Computed values

r2SCAN gives Mg6Zn5In (Imm2) an atomic volume of 19.3 Å³ per atom.
rev-vdW-DF2 gives a sheet of alpha-GeSe (Pnma) (2 layers) a valence band maximum below the vacuum level of 4.72 eV. Measurements on GeSe (orthorhombic layered, Pnma) find an ionisation energy of 5.48 eV (XPS).
r2SCAN predicts that the (010) facet of PdIrGe2 (Pmc2_1) (6.2 Å film) has an E_vac − EF of 4.39 eV.
r2SCAN gives the (010) facet of ordered In0.4Ga0.4Al0.2P (Cm) (7.9 Å film) a mean nearest-neighbor separation of 2.376 Å, a slab thickness d between the centres of the outermost atoms of 6.605 Å and a smallest interatomic separation of 2.320 Å.
HSE06 predicts that the (10-11) facet of CaAl2Si2-type Cd2BaAs2 (P-3m1) (10.6 Å film) has a theoretical smallest valence-to-conduction band gap at the same k-point of 1.255 eV. Measurements on bulk Cd2BaAs2 (P-3m1) find a band gap of 0.73 eV (powder, photoluminescence).
PET-OMAD-S (machine-learned potential) predicts that the (11-20) facet of CuAg (R-3m) (8.3 Å film) has a surface formation energy of 1.35 J m⁻².
PBEsol predicts that a sheet of Pb4SO3 has an electron affinity of 2.73 eV.
PBEsol gives the (100) facet of CdAg3 (Pnnm) (7.5 Å film) a DOS near EF (about ±0.2 eV) of 0.367 states/eV per atom.
PBE+D3 gives CdMgZn4O6 (R3) (remark: doubtful: it includes the strain energy of another functional's geometry) a mixing energy relative to CdZn5O6 and CdMg5O6 in the R3 structure of 0.044 meV atom⁻¹.
LDA gives the (11-20) surface of GePbCSn (P3m1) (4.0 Å film) an electron affinity of 4.26 eV.
PET-OMAD-S (machine-learned potential) gives La2YSe3 (Immm) an isotropic aggregate VS of 1.720 km s⁻¹ and a Debye temperature (elastic) of 195.6 K.
PET-MAD-S 1.6 (machine-learned potential) gives a S_As center (site 2 of 3) in ordered In0.4Al0.6As (Cm) (1 in 15) a substitution energy of -0.53 eV.
r2SCAN predicts that the (10-10) facet of AlN (8.1 Å film) has a valence band maximum below the vacuum level of 5.79 eV. In experiments on AlN (P63mc), the ionisation energy is 9.5 eV (air-exposed epitaxial film, unchanged after sputter and anneal, synchrotron ARUPS).
LDA gives the (001) facet of Bi2Ni (C2/m) (16.4 Å film) a theoretical band gap Eg of 0.00 eV.
LDA gives a sheet of ordered In0.75Ga0.25Se0.75S0.25 (Pm) (1 layer) (remark: doubtful) a valence band maximum below the vacuum level of 6.21 eV.
r2SCAN predicts that a Va_N^× center (site 1 of 3) in TiZrHfN3 (Imm2) (30-atom cell) has an average displacement of first-nearest-neighbor atoms away from the defect site of 0.053 Å and a maximum atomic displacement in the host lattice of 0.116 Å.
PBE gives the (100) surface of MgZnF4 (Cmmm) (10.1 Å film) a surface formation energy of 0.48 J m⁻².
PBE gives ordered AlP0.5As0.5 (P3m1) an atomic volume of 22.2 Å³ per atom.
PET-OMat-S (machine-learned potential) gives the (010) facet of orthorhombic Mo2C (12.1 Å film) a surface formation energy of 2.92 J m⁻².
LDA gives a Se_S^× center (site 2 of 3) in ordered WS1.5Se0.5 (P-3m1) (36-atom cell, from the pure elements) (remark: doubtful: it includes the strain energy of another functional's geometry) a defect formation energy of 0.55 eV.
PBE+D3(BJ) predicts that the (11-20) surface of Mg2Cl3Br (P-6m2) (10.8 Å film) (remark: doubtful: it includes the strain energy of another functional's geometry) has a surface formation energy of 0.14 J m⁻².
WC gives the (0001) surface of dhcp La (P63/mmc) (9.1 Å film) a DOS near EF (about ±0.2 eV) of 2.076 states/eV per atom.
PBEsol gives NbTiSr2O6 (P4/mmm) a DOS near EF (about ±0.4 eV) of 0.208 states/eV per atom.
PBEsol gives In4AlGa3P8 (P3m1) a reciprocal of the direction-averaged inverse hole effective mass of 0.242 m_0 and a mixing energy relative to InGaP2 and InAlP2 in the P3m1 structure of 1.042 meV atom⁻¹.
PBEsol gives a Hf_i^× center in AgHfGe (I4/mmm) (30-atom cell) a maximum atomic displacement in the host lattice of 3.353 Å.
WC gives the (11-20) surface of TaNbC (P3m1) (9.3 Å film) an E_vac − EF of 3.53 eV.
PBE predicts that Ga2SrH2 (P-3m1) has an a-axis length of 4.433 Å, a c of 4.726 Å, a volumetric mass density of 4.731 g/cc, a mean nearest-neighbor separation of 1.916 Å and a smallest interatomic separation of 1.745 Å. Experiment gives it a = 4.393, c = 4.699 Å.
PBE+D3(BJ) predicts that a Si_B center (next to 6 B) in boron subarsenide (B6As) (1 in 24) (remark: doubtful: it includes the strain energy of another functional's geometry) has a substitution energy of 2.15 eV.
PBEsol predicts that Cd3ZnMg2O6 (Cm) has a formation energy per atom of -1.65 eV/atom.
PBE gives Mg2CdZn3S3Se3 (P31m) a formation energy per atom of -0.88 eV/atom.
PET-OMAD-S (machine-learned potential) predicts that the (010) facet of ordered Hf0.25Ti0.75N (C2/m) (6.1 Å film) has a surface formation energy of 3.00 J m⁻².
PBE predicts that a sheet of Bi6Te6SeS2 has a valence band maximum below the vacuum level of 5.38 eV.